[r2SCAN] Sr2Au4ZnAgAl4 [C2/m], at 2 GPa: longest Al–X distance (X = first-shell neighbor) = 2.831 Å, ΔV/V0 = -2.588 %
[optPBE-vdW] Ga1 La2 Si2 [P4/mbm], fixed Y₂GaSi₂ cell: D(E) averaged from about 0.2 eV below to about 0.2 eV above EF = 0.488 states/eV per atom
[HSE06] C2 N2 Ta1 Zr3 [R-3m] (remark: without LO-TO splitting): ω_max(Γ) = 667 cm⁻¹
[TM] LuAuSi [P63/mmc]: cell volume per atom = 19.0 A^3/atom [experimental value: LuAuSi (P-6m2): volume = 18.79 Å³/atom (diffraction)]
[SOGGA] Co1 Fe3 Ni1 [Cmcm]: net spin moment = 1.94 μB/atom
[vdW-DF3-opt1] C3 Si1 Ti1 V1 [P3m1], [11-20], [1-100] shear strain component = +2.4%: D(E) averaged from about 0.2 eV below to about 0.2 eV above EF = 0.435 states/eV per atom
[BEEF-vdW] As2 Hf1 Rh2 Zr1 [P-4m2]: second-order elastic constant C13 = 117.9 GPa, second-order elastic constant C33 = 196.0 GPa, second-order elastic constant C44 = 65.32 GPa, Hill-averaged Poisson ratio = 0.335, vL (polycrystal) = 4.859 km/s, polycrystalline transverse sound velocity = 2.418 km/s
[HSE06] Au3 Cd2 Si1 [R-3m], fixed Cd₂Ni₃Si cell: theoretical band-gap energy = 0.00 eV
[HSE06] Mg6HfZr2In3 [C2/m]: ΔEf = -0.21 eV per atom
[mTASK] K2LaBiTe4 [P2/m] (remark: doubtful): hole effective mass (harmonic mean over directions) = 0.764 m_0
[SevenNet-l3i5 (machine-learned potential)] In3 S1 Se1 Te1 [P3m1] (remark: doubtful: it relaxed to a cell whose proportions differ from the given one's by over 8%): ΔEf = -0.39 eV per atom
[r2SCAN+rVV10] Mg3ZnO4 [Pmmm], at 8 GPa: cell volume per atom = 8.9 A^3/atom
[PBEsol] Al3 In1 N6 Sc2 [P-3m1]: cell volume per atom = 10.0 A^3/atom
[PBEsol] Hf1 Ta1 W1 [Imma] (remark: without LO-TO splitting): ω_max(Γ) = 259 cm⁻¹
[PBEsol+DMFT] Au1 Pd1 Si2 Sr1 [I-4m2], uniaxial [110] strain of -2.4%: max. long-lived d moment (PM state) = 0.003 μB, maximum equal-time d-shell moment = 0.679 μB, quasiparticle mass enhancement = 1.005
[r2SCAN+D3(BJ)] yttrium monoaluminate [Pnma], +2.4% strain along the [100] axis, no transverse cell relaxation: strain energy per atom = 5.605 meV/atom, longitudinal stress in uniaxial tension (+) or compression (−) = 7.282 GPa
[GLLB-SC] Cs3Bi2Br9 [P-3m1], +1.5% biaxial strain in the (0001) plane: theoretical direct band gap = 4.280 eV [experimental value: unstrained Cs3Bi2Br9 (layered vacancy-ordered triple perovskite, P-3m1): optical gap = 2.58 eV (powder, 300 K, diffuse reflectance)]
[r2SCAN] Gd2 Mn1 Ni2 [Immm]: net spin moment = 2.23 μB/atom
[r2SCAN] Ge1 Si2 Sn2 [R3m], uniaxial [0001] strain of -1.6%: unit-cell parameter a = 4.215 Å, length of lattice vector c = 50.76 Å, density ρ = 4.672 g/cm3, mean NN distance = 2.494 Å, shortest Ge–X distance (X in the first shell) = 2.373 Å, longest Ge–X distance (X = first-shell neighbor) = 2.601 Å
[PBEsol] In2GaAlSbP3 [Pm]: hole effective mass (harmonic mean over directions) = 0.164 m_0, polycrystalline shear modulus in the Voigt-Reuss-Hill approximation = 33.69 GPa, modulus of elasticity (Hill average) = 86.55 GPa, maximum zone-centre vibrational frequency of the computational cell = 400.1 cm⁻¹, E_mix (ref. Ga₃AlSbP₃ and In₃AlSbP₃, both Pm) = -21.26 meV/atom, Hill-averaged Poisson ratio = 0.284
[WC] Ag3 Ti1 [I4/mmm]: theoretical band-gap energy = 0.00 eV
[PET-OMAD-S (machine-learned potential)] Cr3Ge [Pm-3n], -3% biaxial strain in the (001) plane: lowest q = 0 optical phonon frequency ν_opt (minus sign if imaginary) = 156.2 cm⁻¹
[r2SCAN] Ga3 Si1 Sr1 [I4mm] (remark: doubtful: two programs disagree under PBEsol): mean NN distance = 2.696 Å, length of lattice vector c = 10.03 Å
[evGW@r2SCAN] In1 P1 S3 Se1 [P1], +3% strain along the [001] axis, no transverse cell relaxation: theoretical direct band gap = 4.089 eV
[WC] Al1 F5 Mn1 [Immm] (remark: without LO-TO splitting): ω_max(Γ) = 689 cm⁻¹
[r2SCAN] Cd2Zn3S3Se2 [R3m]: theoretical band-gap energy = 1.27 eV
[PBEsol] Au1 Cu1 Mg4 [I422]: cell volume per atom = 18.7 A^3/atom
[r2SCAN] Li1 P1 Sn1 [P3m1] (remark: doubtful: it includes the strain energy of another functional's geometry): ΔEf = -0.37 eV per atom
[PBEsol] carbon [Fd-3m]: lattice thermal conductivity at room temperature, averaged over x, y and z = 2333 W m⁻¹ K⁻¹, isotropic average of the lattice thermal conductivity tensor at room temperature in the absence of isotopic disorder = 3229 W m⁻¹ K⁻¹ [experimental value: thermal conductivity = 2000 W/(m K) (diamond)]
[r2SCAN+SOC] Al5 In1 Sb6 [P3m1], fixed InGa₅Sb₆ cell: theoretical direct band gap = 0.786 eV
[PET-OMat-S (machine-learned potential)] Ru2 Sc3 Zn1 [P4/mmm] (remark: without LO-TO splitting): ω_max(Γ) = 276 cm⁻¹
[PBEsol] Br3 Cd2 Cl3 [C2], at 1 gigapascals: unit-cell parameter a = 10.85 Å, length of lattice vector c = 7.328 Å, density ρ = 4.189 g/cm3, mean NN distance = 2.467 Å, shortest Cl–X distance (X in the first shell) = 2.393 Å, longest Cl–X distance (X = first-shell neighbor) = 2.497 Å